MgTe (F-43m) by G0W0 with spin-orbit coupling => theoretical band-gap energy 3.92 eV [experiment: band gap 3.6 eV]
zinc silicate-III (Pnma, orthorhombic) by G0W0 with spin-orbit coupling => theoretical band-gap energy 5.76 eV [experiment: Zn2SiO4 (willemite, R-3): band gap 5.4 eV]
Cu4MnS4 (I-42m, tetragonal) by HSE06 hybrid DFT => theoretical band-gap energy 0.00 eV
LiCa3Zr3TaO12 (P21) by an optimally tuned hybrid with spin-orbit coupling => theoretical band-gap energy 6.44 eV
Sc2GeTe4 (C2/m, monoclinic) by r2SCAN meta-GGA => theoretical band-gap energy 1.06 eV
InAs2Se6 (C2/c, monoclinic) by HSE06 hybrid DFT => theoretical band-gap energy 0.00 eV
Zn3SeS2 (Cc, monoclinic) by r2SCAN+rVV10 => theoretical band-gap energy 2.36 eV
LuBiS3 (R3c) by HSE06 hybrid DFT => theoretical band-gap energy 2.61 eV
PrAg3Se3 (P-31m, trigonal) by HSE06 hybrid DFT (remark: 4f levels left out) => theoretical band-gap energy 1.60 eV
AlCrCl6 (C2, monoclinic) by r2SCAN+U+rVV10 => theoretical band-gap energy 2.80 eV
Sr4Ir3C5 (C2/m, monoclinic) by r2SCAN meta-GGA => theoretical band-gap energy 0.00 eV
Sr3Nb2O8 (R-3, rhombohedral) by HSE06 hybrid DFT => theoretical band-gap energy 6.01 eV
BaAlBO4 (Cm, monoclinic) by r2SCAN meta-GGA => theoretical band-gap energy 4.93 eV
Y3Ga3Al2SnO14 (P321) by DD-RSH-CAM with spin-orbit coupling => theoretical band-gap energy 7.01 eV
Ca2Mg2CuAs3 (P6_3/mmc, hexagonal) by an optimally tuned hybrid with spin-orbit coupling => theoretical band-gap energy 1.22 eV
ordered Bi2Se1.5S1.5 (Pmc2_1, orthorhombic) by DD-RSH-CAM with spin-orbit coupling => theoretical band-gap energy 1.13 eV
Rb4V2O7 (C2/m, monoclinic) by r2SCAN+U => theoretical band-gap energy 3.95 eV
Zn3BeSe4 (I-42m, tetragonal) by HSE06 hybrid DFT => theoretical band-gap energy 2.91 eV
Al4SiC4 (P63mc) by DD-r2SCANH => theoretical band-gap energy 2.24 eV [experiment: band gap 2.4 eV (hexagonal, single crystal, UV-Vis-NIR transmittance)]
Gd2WO6 (P2_12_12_1, orthorhombic) by HSE06 hybrid DFT => theoretical band-gap energy 4.95 eV
zirconium silicon telluride (ZrSiTe) (P4/nmm, tetragonal) by DFT-LDA => theoretical band-gap energy 0.00 eV
Gd(OH)3 (P63/m) by HSE06 hybrid DFT => theoretical band-gap energy 5.45 eV
Heusler ScCu2In (Fm-3m) by r2SCAN+rVV10 => theoretical band-gap energy 0.00 eV
wolframite-type scandium tantalate by HSE06 hybrid DFT => theoretical band-gap energy 5.86 eV
yttrium fluoride (YF3) (Pm-3m, cubic) by r2SCAN meta-GGA => theoretical band-gap energy 7.99 eV
mercury(II) molybdate (HgMoO4) (C2/c, monoclinic) by HSE06 hybrid DFT => theoretical band-gap energy 3.57 eV
BaSrHfSnO6 (F-43m, cubic) by HSE06 hybrid DFT => theoretical band-gap energy 5.92 eV
SrTi4O9 (Pmmn) by HSE06 hybrid DFT => theoretical band-gap energy 4.61 eV
delta-aluminum oxyhydroxide (Pmn2_1, orthorhombic) by DD-r2SCANH => theoretical band-gap energy 9.95 eV
SnSiSe3 (C2/m, monoclinic) by HSE06 hybrid DFT => theoretical band-gap energy 1.44 eV
In2ZrF6 (P-3m1, trigonal) by HSE06+D3 => theoretical band-gap energy 1.79 eV
cadmium diarsenide (CdAs2) (I4_122, tetragonal) by HSE06 hybrid DFT => theoretical band-gap energy 0.93 eV [experiment: band gap 1.0 eV (approximate value, crystalline)]